Calculated properties

Within HSE, Ag2SrGeS4 (space group Pmn2_1, orthorhombic) is found to have an a-axis lattice constant of 9.110 Å, a length of lattice vector b of 6.690 Å, a length of lattice vector c of 6.507 Å, a mass density of 4.223 g/cm3, an average nearest-neighbour interatomic distance of 2.386 Å and a closest atom–atom distance of 2.204 Å. As measured, Ag2SrGeS4 (tetragonal, I-42m) has a density of 4.688 g/cm³ (calculated from X-ray cell).
As substituting for Te (site 4 of 4) in Pb7SSe2Te4 (space group P1) (1 in 8) was studied in GGA-PBEsol, where its a-axis lattice constant equals 4.387 Å, its length of lattice vector b equals 9.850 Å, its length of lattice vector c equals 10.82 Å, its average nearest-neighbor distance at the 6-coordinate dopant site equals 2.980 Å and its change in cell volume per atom equals -1.877 %.
Within r²SCAN, a substitutional Y impurity at the Ca site (Y_Ca) in Cr2CaO6 (space group C2/m, monoclinic) (1 out of 4) is found to have an a-axis lattice constant of 10.39 Å, a length of lattice vector b of 3.724 Å, a length of lattice vector c of 6.763 Å, an average nearest-neighbor distance at the 6-coordinate dopant site of 2.270 Å and a change in cell volume per atom of -0.807 %.
Within r²SCAN, Cu2Pd5Hf (space group C2/m, monoclinic) is found to have an a-axis lattice constant of 5.723 Å, a length of lattice vector b of 5.723 Å and a length of lattice vector c of 7.650 Å.
Ag2MgBa3 (space group P4/mmm, tetragonal) was studied in r²SCAN, where its a-axis lattice constant equals 4.127 Å and its length of lattice vector c equals 12.90 Å.
Within r²SCAN, Cu5Ag2Ni (space group Pmmm, orthorhombic) is found to have an a-axis lattice constant of 2.682 Å, a length of lattice vector b of 5.301 Å and a length of lattice vector c of 7.219 Å.
BaLiBO3 (space group P2_1/c, monoclinic) was studied in HSE, where its a-axis lattice constant equals 6.516 Å, its length of lattice vector b equals 7.104 Å and its length of lattice vector c equals 7.471 Å. In the lab, it shows a = 6.372, b = 7.022 Å (diffraction, on the paper's own axes).
Within r2SCAN+D3(BJ), Bi substituting for Sb (next to 6 Se) in Sb2Se2Te (space group R3m) (1 in 14) is found to have an a-axis lattice constant of 4.122 Å, a length of lattice vector c of 29.60 Å, an average nearest-neighbor distance at the 6-coordinate dopant site of 2.954 Å and a change in cell volume per atom of 0.598 %.
Within r²SCAN, Na substituting for Pt (site 1 of 2) in D024 TiPt3 (space group P63/mmc) (8.33% Na) is found to have an a-axis lattice constant of 5.557 Å, a length of lattice vector c of 9.104 Å, an average nearest-neighbor distance at the 12-coordinate dopant site of 2.790 Å and a change in cell volume per atom of 0.676 %.
Hf2TiV2S10 (space group P-3m1) was studied in r2SCAN+rVV10, where its a-axis lattice constant equals 3.462 Å and its length of lattice vector c equals 28.63 Å.
Sn substituting for Al (site 2 of 5) in In2Al5As7 (space group Cm) (1 in 15) was studied in r²SCAN, where its a-axis lattice constant equals 13.62 Å, its length of lattice vector b equals 4.142 Å, its length of lattice vector c equals 12.33 Å, its average nearest-neighbor distance at the 4-coordinate dopant site equals 2.661 Å and its change in cell volume per atom equals 1.739 %.
A substitutional S impurity at the As site (S_As) (site 2 of 5) in Al5InAs5Sb (space group Pm, monoclinic) (1 out of 20) was studied in r²SCAN, where its a-axis lattice constant equals 5.781 Å, its length of lattice vector b equals 4.116 Å, its length of lattice vector c equals 12.40 Å, its average nearest-neighbor distance at the 4-coordinate dopant site equals 2.551 Å and its change in cell volume per atom equals -0.464 %.
Within r²SCAN, Co substituting for V in D022 VAl3 (space group I4/mmm) (1 in 9) is found to have an a-axis lattice constant of 3.750 Å, a length of lattice vector c of 8.165 Å, an average nearest-neighbor distance at the 12-coordinate dopant site of 2.710 Å and a change in cell volume per atom of -0.629 %.
Within r²SCAN, a substitutional Mn impurity at the Cu site (Mn_Cu) in GaCuTi4N2 (space group P-6m2, hexagonal) (1 out of 4) is found to have an a-axis lattice constant of 2.980 Å, a length of lattice vector c of 13.26 Å, an average nearest-neighbor distance at the 12-coordinate dopant site of 2.875 Å and a change in cell volume per atom of 0.831 %.
Within r²SCAN, Al substituting for Hg in HgZnSTe (space group P-4m2) (25% Al) is found to have an a-axis lattice constant of 4.249 Å, a length of lattice vector c of 11.89 Å, an average nearest-neighbor distance at the 4-coordinate dopant site of 2.451 Å and a change in cell volume per atom of -0.836 %.
S substituting for O (next to 1 Sn) in CaSnO3 (space group P21/c) (1 in 24) was studied in HSE, where its a-axis lattice constant equals 6.584 Å, its length of lattice vector b equals 5.499 Å, its length of lattice vector c equals 7.357 Å, its avg. dopant–NN distance equals 2.337 Å and its change in cell volume per atom equals 2.781 %.